DFT results

With PET-MAD-S 1.6 (machine-learned potential), we obtain for SnSi2CGe2 [Imm2, orthorhombic] (remark: without LO-TO splitting) a maximum zone-center phonon frequency (no LO-TO splitting) of 764 cm⁻¹.
As measured, MgGeN2 (Pna21) has a band gap of 4.28 eV (film, optical transmittance). Calculations on the (11-20) face of MgGeN2 [P3m1, trigonal] (4.8 Å thick film) with revPBE+D3(BJ) yield a computed min. direct gap of 0.954 eV.
Calculations on BeZnO2 [Cm] with PBE yield a formation energy per atom of -2.05 eV atom⁻¹.
Calculations on Cd4Te3S [P-43m, cubic] with RPBE yield a compression modulus of 32 GPa.
With r2SCAN+rVV10, we obtain for TaWTe4 [P-6m2] (remark: doubtful: the average over energy may be far from the value at the Fermi level itself, and can even change the other way) a N(E) within ~0.4 eV of EF of 0.411 states/eV per atom.
Calculations on O substituting for F in KAuF4 [I4/mcm] (1 in 16) with HSE06@PBE yield a computed ε(lowest unoccupied) − ε(highest occupied) of 2.888 eV, a total spin magnetic moment of the cell of 1 μB and a maximum spin magnetic moment on a single atom of 0.470 μB.
With PBEsol, we obtain for the (001) face of rutile GeO2 [P42/mnm, tetragonal] (5.8 Å thick film) a mean NN distance of 1.811 angstrom and a shortest interatomic distance of 1.811 angstrom.
Calculations on a W atom occupying a Ta lattice site (site 1 of 2) in YLuTa2O8 [C2, monoclinic] (1 in every 4 substituted) with r2SCAN yield a computed width of the largest electronic gap close to EF of 2.966 eV and a computed ε(lowest unoccupied) − ε(highest occupied) of 0.599 eV.
Calculations on the (010) surface of Mg2ZnSi3N6 [Cm] (13.8 Å film) with PW91 yield a computed min. direct gap of 1.181 eV.
With r2SCAN+rVV10, we obtain for an O atom occupying a N lattice site (site 6 of 8) in GeSi5N8 [Pm, monoclinic] (1 in every 24 substituted) (remark: doubtful) a substitutional energy of 1.43 eV.
Calculations on Mn substituting for Y in YF3 [Pm-3m] (1 in 8) with PBEsol yield a total spin magnetic moment of the cell of 4 μB and a maximum spin magnetic moment on a single atom of 3.658 μB.
Calculations on a neutral Ti-on-Mg antisite in a sheet of MgTiO3 (30-atom simulation cell) with WC yield a total spin magnetic moment of the cell of 2 μB and a maximum spin magnetic moment on a single atom of 0.704 μB.
With PET-OMAD-S (machine-learned potential), we obtain for the (001) face of Si2C [Fd-3m, cubic] (4.0 Å thick film) an E_surf of 0.86 J/m2.
With PET-OMat-S (machine-learned potential), we obtain for the (11-20) face of NiCuAl [P3m1, trigonal] (8.0 Å thick film) an E_surf of 1.55 J/m2.
With PBEsol, we obtain for a 2D sheet of InTe a unit-cell parameter a of 4.278 angstrom and a geometric thickness (center to center of the outermost atoms) of 5.555 angstrom.
With PBEsol, we obtain for a (001)-oriented film of TiSi (thickness: approx. 10 Å) an E_vac − EF of 4.14 eV.
Calculations on an In atom occupying a Co lattice site in CoF2 [P42/mnm, tetragonal] ((001)-oriented, in-plane biaxial strain of -1.6%, 1 of 8 sites doped) with PBEsol yield a substitutional energy of -1.09 eV.
Calculations on MgZnSc2Al2O8 [Imm2] with HSEsol yield a computed VBM–CBM gap of 5.49 eV.
In the lab, CdS (P63mc) shows an electron affinity of 4.5 eV (approximate value). With PBE, we obtain for the (10-10) surface of wurtzite CdS [P63mc] (18.1 Å film) a conduction band minimum below the vacuum level of 4.66 eV.
Calculations on the (010) face of MgZnO2 [Cm, monoclinic] (8.2 Å thick film) with PBEsol yield a mean NN distance of 1.922 angstrom, a film thickness measured between the outermost atomic centers of 6.558 angstrom and a shortest interatomic distance of 1.854 angstrom.
With PBE, we obtain for a neutral B interstitial in TiMo2Si6 [C222] (36-atom cell) a N(E) within ~0.4 eV of EF of 0.330 states/eV per atom.
With HSE06, we obtain for the (11-20) face of Al4P3As [R3m, rhombohedral] (9.8 Å thick film) a computed min. direct gap of 1.833 eV.
With LDA, we obtain for a 2D sheet of orthorhombic As (1-layer) a conduction band minimum below the vacuum level of 4.06 eV.
Calculations on Ba3SnO5 [I4/mcm] with PBEsol yield an elastic stiffness coefficient c44 of 44.48 GPa and a highest Γ-point phonon frequency of the simulation cell of 681.8 cm⁻¹.
With PBE, we obtain for WMo3 [Cmmm] a unit-cell parameter a of 3.168 angstrom, a unit cell dimension b of 4.474 angstrom, a unit-cell edge length c of 8.974 angstrom, a density ρ of 12.31 g/cm^3, a mean NN distance of 2.741 angstrom and a shortest interatomic distance of 2.741 angstrom.
Calculations on the (001) face of scheelite-type BaWO4 [I41/a, tetragonal] (9.7 Å thick film) with PBE yield a mean NN distance of 1.964 angstrom, a film thickness measured between the outermost atomic centers of 8.322 angstrom and a shortest interatomic distance of 1.789 angstrom.
Calculations on the (100) face of Ti3Ta2NbC6 [C2/m, monoclinic] (14.0 Å thick film) with r2SCAN yield a computed VBM–CBM gap of 0.00 eV.
With CHGNet 0.3.0 (machine-learned potential), we obtain for the (010) face of MgZn2SeTe2 [Imm2, orthorhombic] (8.6 Å thick film) an E_surf of 0.18 J/m2.
With SCAN, we obtain for Li3Ga2 [R-3m, rhombohedral] a N(E) within ~0.4 eV of EF of 0.176 states/eV per atom.
Calculations on Pb substituting for Al (site 4 of 5) in In2Al5AsSb6 [P1] (1 in 10) with PBEsol yield a unit-cell parameter a of 4.414 angstrom, a unit cell dimension b of 9.838 angstrom, a unit-cell edge length c of 10.82 angstrom, a mean distance between the dopant and its 4 nearest neighbours of 2.931 angstrom and a relative change in volume per atom of 2.712 %.
Calculations on a 2D sheet of GeP [C2/m, monoclinic] (1-layer) with PBE+D3(BJ) (remark: doubtful: the result may owe much to the strain of another method's geometry) yield a harmonic mean of the directional hole effective masses of 0.400 m₀.
Calculations on NbV3Se8 [C2/m] with r2SCAN yield a unit-cell parameter a of 11.04 angstrom, a unit cell dimension b of 6.982 angstrom, a unit-cell edge length c of 6.364 angstrom, a density ρ of 5.939 g/cm^3, a mean NN distance of 2.511 angstrom and an angle β between the conventional lattice vectors a and c of 90.20 deg.